Computed values

Crystal & Symmetry & Functional & Remark & Result & measured \\
\hline
VCl3 (vanadium(III) chloride) & R-3 & RPBE & it relaxed far from the starting structure & lattice constant a 6.360 Å; lattice constant c 21.555 Å & a = 6.02, c = 17.38 Å (DO5) \\
L21 Co2FeGe & - & MS2 & - & lattice constant a 5.688 Å & a = 5.743 Å (powder X-ray diffraction) \\
ZrIr & Pm-3m & PBE & - & lattice constant a 3.305 Å & a = 3.318 Å (B2) \\
Ba3MgNb2O9 & P-3m1 & BLYP & - & lattice constant a 5.889 Å; lattice constant c 7.227 Å & a = 5.774, c = 7.087 Å (diffraction) \\
cubic Laves phase yttrium dialuminide & - & r2SCAN & - & lattice constant a 7.858 Å & a = 7.853 Å (C15) \\
NaCl-type thorium monosulfide & - & B3LYP & - & lattice constant a 5.778 Å & a = 5.68 Å (rock-salt) \\
indium vanadate-III & - & revPBE+D3 & - & lattice constant a 5.804 Å; lattice constant b 8.505 Å; lattice constant c 6.664 Å & a = 5.765, b = 8.542, c = 6.592 Å (diffraction, on the paper's own axes) \\
vanadium aluminum carbide MAX phase & - & HSEsol & - & lattice constant a 2.857 Å; lattice constant c 12.918 Å & a = 2.91, c = 13.14 Å (powder, XRD) \\
CsCl-type TmCd & Pm-3m & vdW-DF3-opt2 & - & lattice constant a 3.650 Å & a = 3.645 Å (diffraction) \\
LiBa4Ga5Se12 & P-42_1c & r2SCAN+D4 & - & lattice constant a 13.641 Å; lattice constant c 6.532 Å & a = 13.591, c = 6.515 Å (93 K, diffraction) \\
FeSi-type PtAl & - & rev-vdW-DF2 & - & lattice constant a 4.896 Å & a = 4.863 Å (FeSi type, powder XRD with LaB6 standard) \\
AlB2-type lutetium diboride & P6/mmm & rVV10 & - & lattice constant a 3.237 Å; lattice constant c 3.725 Å & a = 3.246, c = 3.704 Å (hexagonal) \\
zirconium nickel tin half-Heusler & - & PBEsol & - & lattice constant a 6.071 Å & a = 6.113 Å (MgAgAs type, X-ray powder diffraction) \\
La3CuO2S3 & Pnma & optB88-vdW & - & lattice constant a 14.071 Å; lattice constant b 3.939 Å; lattice constant c 12.545 Å & a = 14.032, b = 3.934, c = 12.521 Å (diffraction, on the paper's own axes) \\
rock-salt thorium mononitride & Fm-3m & HSE06 & - & lattice constant a 5.144 Å & a = 5.16 Å (NaCl type) \\
LaPd2As2 & I4/mmm & rev-vdW-DF2 & - & lattice constant a 4.330 Å; lattice constant c 10.417 Å & - \\